First-principles data

Q: What does PBE give for Mg5Be2B12 (P2/m)?
A: The cell volume per atom is 9.3 Å3/atom.

Q: What does r²SCAN+rVV10 fit to orders, Monte Carlo give for CrWI6 (R3)?
A: The Curie point from a fit to magnetic orderings is 142 K.

Task: estimate the r2SCAN result for strontium monosilicide (Pnma).
Answer: ρ 3.48 g/cm3, energy relative to competing phases 9 meV per atom, cohesive energy per atom 3.77 eV/atom and total density of states (TDOS) at EF 0.21 per eV per atom
In experiments on SrSi (Cmcm), the density is 3.49 g/cm³ (X-ray).

Q: What does HSE06 give for RbKAuSb (Pmmn)?
A: The calculated minimum direct energy gap is 1.54 eV.

Task: estimate the r²SCAN+rVV10 result for ZrIBr (R-3m).
Answer: heat of formation -1.24 eV/atom

Task: estimate the PBE result for ScIrZn2 (Fm-3m).
Answer: ρ 9.92 g/cm3, energy relative to competing phases 75 meV per atom, cohesive energy per atom 3.89 eV/atom and total density of states (TDOS) at EF 0.65 per eV per atom

Q: What does PBE give for NaBeP (P63/mmc)?
A: The calculated band gap Eg is 1.43 eV.

Task: estimate the r2SCAN result for Mg2WMoO8 (C2) (treated as non-magnetic).
Answer: heat of formation -2.52 eV/atom

Task: estimate the r2SCAN result for CsLaHf2S6 (C2/m).
Answer: cell volume per atom 33.3 Å3/atom

Q: What does r2SCAN give for barium metatantalate (Pbam)?
A: The heat of formation is -3.28 eV/atom.

Q: What does PBE give for TiZn2 (P63/mmc)?
A: The cell volume per atom is 15.2 Å3/atom.
Experiment gives it a volume of 15.19 Å³/atom (diffraction).

Q: What does vdW-DF3-opt2 give for K2NaAlP2 (Ibam)?
A: The ρ is 2.13 g/cm3 and the energy relative to competing phases is -59 meV per atom.
Experimentally, K2NaAlP2 (phase not stated) has a density of 2.1 g/cm³ (orthorhombic, X-ray density).